First-principles data

According to DFT-r2SCAN, Fe4NiPd15 (P4/mmm) has an average Bader charge of Fe of 0.85 e, an average Bader charge of Ni of 0.39 e and an average Bader charge of Pd of -0.25 e.
According to DFT-r2SCAN, IrNi3 (Cmmm) has a reflectance at a wavelength of 450 nm of 70 %, a reflectance at a wavelength of 550 nm of 69 %, a reflectance at a wavelength of 633 nm of 69 % and a reflectance at a wavelength of 650 nm of 69 %.
According to r²SCAN+rVV10, C3H5ClN2O (P21/c) has an energy separation between the two highest valence bands of 0.00 eV.
At the r²SCAN shifted to the HSE06 gap level, Li2AgAlF6 (R3) shows a long-wavelength index of refraction of 1.46, a high-frequency relative permittivity of 2.12, a n(589 nm) of 1.46, a static electronic birefringence of 0.001, a birefringence (λ = 589 nm) of 0.001 and an Abbe number Vd of 91.
According to DFT-r2SCAN, CsHgF6 (C2/m) has an electron mass 9° off the a-axis of 8.2 mₑ, a b-axis electron effective mass of 14 mₑ and an electron mass 9° off the ab-plane normal of 24 mₑ.
According to DFT-r2SCAN, Ge3RhV12 (Pmmm) has an unscreened Drude plasma energy of 2.31 eV, a lowest principal unscreened plasma frequency of 2.10 eV, a lowest plasmon excitation energy of 20.15 eV, a plasmonic FOM (−Re ε/Im ε) at 633 nm of 0.18, a solar absorptance αs (opaque) of 35 % and a daylight transmittance of a 10 nm film of 15 %.
At the DFT-r2SCAN level, Sc2InSn2 (P4/mbm) shows a Sc 3d electron count per atom (filled states) of 1.9, a mean energy of the filled scandium 3d states measured from the Fermi level of -1.81 eV, an In 5s electron count per atom (filled states) of 1.2, a mean energy of the filled indium 5s states measured from the Fermi level of -5.80 eV, an In 5p electron count per atom (filled states) of 2.2 and a mean energy of the filled indium 5p states measured from the Fermi level of -3.59 eV.
At the DFT-r2SCAN level, AlIr2Nb (P4/mmm) shows an atomic volume of 15 Å³ per atom.
At the DFT-r2SCAN level, Pt2Sc3Zn9 (Immm) shows a CIE 1976 lightness of 81, a colour parameter a* of 0.00, a b* value of 11 and a chroma in the CIE L*a*b* colour space of 11.
According to r²SCAN+U, O6Pb2TiV (I4mm) has a calculated min. direct gap of 1.84 eV and a calculated band-gap energy (incl. SOC) of 1.81 eV.
According to DFT-r2SCAN, CaMg3N4Si (I41/a) has a pressure derivative of the band gap of 43.5 meV/GPa, a calculated hydrostatic deformation potential of the gap (dE_g/dlnV) of -5.62 eV, a calculated hydrostatic deformation potential of the lowest direct gap (dE/d ln V) of -6.33 eV and a bulk modulus B of 129 GPa.
According to r²SCAN+rVV10, La3PtTe2 (I4/mmm) has a La 5d electron count per atom (filled states) of 2.1, a mean energy of the filled lanthanum 5d states measured from the Fermi level of -2.79 eV, a La 4f electron count per atom (filled states) of 0.2, a mean energy of the filled lanthanum 4f states measured from the Fermi level of -2.66 eV, a Pt 5d electron count per atom (filled states) of 8.8 and a mean energy of the filled platinum 5d states measured from the Fermi level of -3.63 eV.
At the DFT-r2SCAN level, Pd6Zn5As (Immm) shows a reflectance at a wavelength of 450 nm of 47 %, a reflectance at a wavelength of 550 nm of 56 %, a reflectance at a wavelength of 633 nm of 67 % and a reflectance at a wavelength of 650 nm of 70 %.
At the DFT-r2SCAN level, Ir7Sc (Fm-3m) shows an optical absorption per unit volume of a small spherical particle in water between 400 and 700 nm of 10 μm²/μm³ and an optical absorption per unit volume of a small spherical particle in water between 700 and 1350 nm of 2.3 μm²/μm³.
At the DFT-r2SCAN level, ordered SrGe1.5Si0.5 (Fmmm) shows a real permittivity ε′ at 633 nm of -4.2 and an imaginary part of the dielectric function at 633 nm of 12.
At the DFT-r2SCAN level, Al3V4W2 (P-1) shows a CIE 1976 lightness of 78, a colour parameter a* of 0.00, a b* value of 0.00 and a chroma in the CIE L*a*b* colour space of 1.
According to DFT-HSE06, AsNaO6U (P-1) has a calculated band gap of 4.4 eV.
According to DFT-r2SCAN, AsCo2LaSb (P4/nmm) has a La 5d projected DOS at the Fermi level (states/eV per La atom) of 0.33, a La 4f projected DOS at the Fermi level (states/eV per La atom) of 0.076, a Co 3d projected DOS at the Fermi level (states/eV per Co atom) of 0.55, a Sb 5s projected DOS at the Fermi level (states/eV per Sb atom) of 0.012, a Sb 5p projected DOS at the Fermi level (states/eV per Sb atom) of 0.22 and an As 4s projected DOS at the Fermi level (states/eV per As atom) of 0.016.
At the DFT-r2SCAN level, Cs3IrLiO4 (C2/c) shows an electric field gradient Vzz at Li of -0.159 ×10²¹ V/m², a η of the EFG at Li of 0.05, a magnitude of the Li quadrupole coupling constant of 0.154 MHz and a highest Li NQR frequency of 0.077 MHz.
At the DFT-HSE06 level, K2O12Te3V (R-3m) shows a calculated min. direct gap of 2.67 eV and a calculated band-gap energy (incl. SOC) of 2.64 eV.
At the DFT-r2SCAN level, ordered Ta0.5Nb0.5Mo (P4/mmm) shows an average Bader charge of Ta of 0.51 e, an average Bader charge of Nb of 0.62 e and an average Bader charge of Mo of -0.56 e.
At the DFT-r2SCAN level, SrIrZn2 (R3m) shows an interband contribution to ε2 at 0.5 eV of 38, an interband contribution to ε2 at 0.75 eV of 53, an interband contribution to ε2 at 1 eV of 16, an interband contribution to ε2 at 1.25 eV of 13, an interband contribution to ε2 at 1.5 eV of 22 and an interband contribution to ε2 at 2 eV of 15.
According to DFT-r2SCAN, LaSc3Zn4 (P4/mmm) has a saturation magnetisation μ_0M_s of 0.038 T and a spin polarization P at the Fermi energy of 19 %.
At the DFT-r2SCAN level, Mg2N3V (C2/c) shows an electron effective mass m* of 1.20 mₑ.
According to r²SCAN+rVV10, LaY3Te6 (P21/m) has an E_hull of 9 meV per atom, a cohesive energy (E_coh) of 4.95 eV per atom, a density of 5.84 g cm⁻³ and a formation energy with SOC of -1.718 eV per atom.
According to DFT-r2SCAN, Ca4GeSb (P4/mmm) has an electric field gradient Vzz at Ca of -0.91 ×10²¹ V/m², a η of the EFG at Ca of 0.52, a magnitude of the Ca quadrupole coupling constant of 0.896 MHz, a highest Ca NQR frequency of 0.187 MHz, an electric field gradient Vzz at Ge of 0.79 ×10²¹ V/m² and a η of the EFG at Ge of 0.00.
At the DFT-r2SCAN level, NS2Y3 (P-3m1) shows a formation energy from the elements of -2.1 eV per atom.
At the DFT-r2SCAN level, half-Heusler FeSbTa shows a r2SCAN Eg w/o SOC of 1.08 eV. When it is measured, the band gap is 0.53 eV (room-temperature FTIR reflectance).
At the DFT-r2SCAN level, Ga2Ir2Ti (Pmmn) shows a Ti 3d electron count per atom (filled states) of 2.7, a mean energy of the filled titanium 3d states measured from the Fermi level of -2.67 eV, an Ir 5d electron count per atom (filled states) of 8.0, a mean energy of the filled iridium 5d states measured from the Fermi level of -3.25 eV, a Ga 4s electron count per atom (filled states) of 1.2 and a mean energy of the filled gallium 4s states measured from the Fermi level of -7.07 eV.
According to DFT-r2SCAN, La6Co2Zn (Immm) has a Zn 3d electron count per atom (filled states) of 9.9 and a mean energy of the filled zinc 3d states measured from the Fermi level of -6.98 eV.
According to DFT-r2SCAN, Ca3Ni2 (R-3) has a real permittivity ε′ at 633 nm of -3.5 and an imaginary part of the dielectric function at 633 nm of 14.
According to r²SCAN+U, CuMnO8Se2 (C2/m) has a formation energy from the elements of -0.9 eV per atom.